With PBE+D3(BJ), we obtain for TaPt3S2Se6 (space group Pm) ((010) plane strained biaxially by +1%) a lattice constant a of 8.311 Å, a lattice constant b of 3.597 Å, a lattice constant c of 8.343 Å, a density of 8.765 g/cm³, a mean distance to the nearest neighbour of 2.460 Å and a shortest distance from Se to its first shell of neighbours of 2.477 Å.

Measurements on unstrained C (P63/mmc) find a = 2.49, c = 4.144 Å (diffraction). Measurements on unstrained C (pyrolytic graphite, P63/mmc) find a density of 2.2 g/cm³ (298 K). Calculations on lonsdaleite (C) ((0001) plane strained biaxially by -1%) with DFT (PBEsol) yield a lattice constant a of 2.473 Å, a lattice constant c of 4.161 Å, a density of 3.620 g/cm³, a mean distance to the nearest neighbour of 1.521 Å, a shortest distance from C to its first shell of neighbours of 1.521 Å and a longest distance from C to its first shell of neighbours of 1.556 Å.